| formula | symmetry | case | theory | remark | result | measured |
|---|---|---|---|---|---|---|
| tetragonal CeLaFe₂Pb₂ | #99 | - | PET-OMat-S (machine-learned potential) | - | bulk modulus 48 GPa | - |
| beta-copper(I) chloride | - | - | PBE | - | calculated band gap 0.6 eV | CuCl (F-43m): band gap = 3.4 eV |
| cubic ZrNi₄Zn | #216 | - | vdW-DF-cx | - | volume 13 Å³ per atom | - |
| tetragonal MgZnO₂ | #123 | uniaxially strained by -3% along [110] | PBEsol | - | static dielectric constant 17 | - |
| rhombohedral ScZnInO₄ | #160 | - | LDA | doubtful: it includes the strain energy of another functional's geometry | formation energy -2.5 eV per atom | - |
| GaP | - | sheet | r2SCAN | without LO-TO splitting | highest zone-center phonon 461 cm⁻¹ | - |
| Co7Ge4 | P-6m2 | +1.5% biaxial strain in the (0001) plane | PW91 | - | density of states within about 0.4 eV of the Fermi level 1.083 states/eV per atom; spin polarisation near the Fermi level -34.34 %; largest spin moment on one atom 1.086 μB | - |
| orthorhombic HfNb₃O₈ | #71 | under 3 GPa pressure | r2SCAN | - | density of states within about 0.4 eV of the Fermi level 0.424 states/eV per atom | - |
| orthorhombic W₃MoS₈ | #44 | uniaxially strained by -4.5% along [100] | PBE+D3(BJ) | - | lattice constant a 3.011 Å; lattice constant b 24.36 Å; lattice constant c 5.509 Å; density 7.430 g/cm³; mean distance to the nearest neighbour 2.383 Å; shortest distance from W to its first shell of neighbours 2.383 Å | - |
| orthorhombic RuVO₄ | #65 | - | PBEsol | - | density of states within about 0.2 eV of the Fermi level 0.574 states/eV per atom | - |
| ZrMn4Al8 | I4/mmm | at 8 GPa | PET-OMat-S (machine-learned potential) | - | volume 14 Å³ per atom | - |
| 2H-MoTe2 | P63/mmc | +1.5% biaxial strain in the (0001) plane | rev-vdW-DF2 | - | electron effective mass 0.53 electron masses | - |
| TiVC | P3m1 | - | PBEsol | doubtful: it includes the strain energy of another functional's geometry | formation energy -0.6 eV per atom | - |
| monoclinic TiHf₂NbO₈ | #3 | uniaxially strained by +0.75% along [010] | MACE-MPA-0 (machine-learned potential) | - | volume 13 Å³ per atom | - |
| trigonal Mo₂SSe₂Te | #156 | - | LDA | - | calculated smallest direct gap 1.353 eV | - |
| monoclinic InNbS₂Se₂ | #6 | uniaxially strained by -0.75% along [001] | PBE+D3(BJ) | - | volume 23 Å³ per atom | - |
| hexagonal WSSe | #187 | - | PET-OMat-S (machine-learned potential) | doubtful: it includes the strain energy of another functional's geometry | formation energy -0.6 eV per atom | - |
| B1 titanium carbide | - | under 5 GPa pressure | MEAM (force field) | - | volume 11 Å³ per atom | TiC (Fm-3m) at ambient pressure: volume = 10.13 Å³/atom (diffraction) |
| 1T-hafnium diselenide | #164 | (0001) in-plane biaxial strain of -3% | PET-MAD-S 1.6+D3(BJ) (machine-learned potential) | - | energy relative to the unstrained cell 20.40 meV/atom; mean in-plane stress, positive in tension -4.587 GPa | - |
| orthorhombic dinickel germanide | #62 | (001) in-plane biaxial strain of -2.25% | PBEsol | - | volume 11 Å³ per atom | - |
| Ti2PtNiSi2 | Pmn21 | +0.75% biaxial strain in the (010) plane | PBEsol | - | volume 14 Å³ per atom | - |
| orthorhombic IrPt | #65 | - | SevenNet-l3i5 (machine-learned potential) | - | formation energy 0.2 eV per atom | - |
| orthorhombic Cu₃Co₅ | #25 | - | revTPSS | - | magnetic moment 1.1 μB per atom | - |
| tetragonal SnSiO₄ | #109 | - | mBJ | - | electron effective mass 0.34 electron masses | - |